Calculated properties

Compound  Space group  System  Method  Theoretical band gap [eV]  experiment
AlGaO3(0001) surface  R-3, #148  film thickness 17.7 Å  HSE06@PBE  5.6  AlGaO3 (alloy, R-3c): band gap 6.45 eV (film, XPS energy-loss onset)